AgSb (space group Pmma) was studied in DFT-PBEsol, where its calculated electronic band gap equals 0.00 eV.

Within M05-2X, ordered K0.5Rb0.5BrF (space group Cmmm) (1/1 superlattice) is found to have a calculated electronic band gap of 6.39 eV.

Within DFT-HSE06, Ga2ZnSe2S2 (space group P-42m) (2/2 superlattice) is found to have a calculated electronic band gap of 2.41 eV.

Within LAK, ordered KSn0.5Ge0.5As0.5Sb0.25P0.25 (space group Cm) (1/1 superlattice) is found to have a calculated electronic band gap of 0.42 eV.

Within DFT-HSE06, NiCoPtIr3 (space group Pm) (1/1 superlattice) is found to have a calculated electronic band gap of 0.00 eV.

Experimentally, CuCNS (R3m) has a band gap of 3.6 eV (beta, hexagonal (rhombohedral), powder, UV-visible absorption). β-CuCNS (space group R3m) was studied in PBEsol+D3(BJ), where its calculated electronic band gap equals 2.47 eV.

Li2GeTe3 (space group Imm2) was studied in TM (remark: doubtful: the gap is so narrow that the bands may be crossed or inverted), where its calculated electronic band gap equals 0.09 eV.

NiCoZr2Ge2 (space group Pmc2_1) (1/1 superlattice) was studied in DFT-PBEsol, where its calculated electronic band gap equals 0.00 eV.

Within HISS+SOC, Rh2PtTi2Al2 (space group P21/m) (2 + 2 superlattice) is found to have a calculated electronic band gap of 0.38 eV.

TlZn2Nb (space group P4/mmm) was studied in DFT-PBEsol, where its calculated electronic band gap equals 0.00 eV.

Within DFT-HSE06, ordered KAl0.5In0.5Sb (space group P2_1/m) (4/4 superlattice) is found to have a calculated electronic band gap of 0.65 eV.

Within HSE06@PBE, matlockite-type BaFI is found to have a calculated electronic band gap of 5.00 eV.

CoFe3PdNi (space group Pm) was studied in HSE12, where its calculated electronic band gap equals 0.00 eV.

BiNi3 (space group Pm-3m) was studied in optPBE-vdW, where its calculated electronic band gap equals 0.00 eV.

Experiment gives Pt2SrSb2 (phase not stated) a band gap of 0 eV (a metal, no gap). Within DFT (LDA), Pt2SrSb2 (space group P4/nmm) is found to have a calculated electronic band gap of 0.00 eV.

AuAgTi2 (space group P2/m) (4/4 superlattice) was studied in DFT-HSE06, where its calculated electronic band gap equals 0.00 eV.

Within rVV10, 1T-TaS2 is found to have a calculated electronic band gap of 0.00 eV.

Within DFT-HSE06, Ni2AuCuCo (space group Pmn2_1) (2/2 superlattice) is found to have a calculated electronic band gap of 0.00 eV.

TiTa (space group P-6m2) (3/3 superlattice) was studied in DFT-HSE06, where its calculated electronic band gap equals 0.00 eV.

ordered Zn0.5Cd0.5TiO3 (space group R3) (2/2 superlattice) was studied in WC, where its calculated electronic band gap equals 2.83 eV.

WRh2Co (space group Ama2) was studied in DFT-HSE06, where its calculated electronic band gap equals 0.00 eV.

Within MS-B86bl, Sr2AgPdAu8 (space group P-6m2) (1 + 1 superlattice) is found to have a calculated electronic band gap of 0.00 eV.

Within DFT-HSE06, HgMgCd4Se4Te2 (space group Pmm2) (1/1 superlattice) is found to have a calculated electronic band gap of 1.12 eV.

Within DFT-PBEsol, ordered Rb0.5K0.5BaP (space group P-4m2) (1/1 superlattice) is found to have a calculated electronic band gap of 0.95 eV.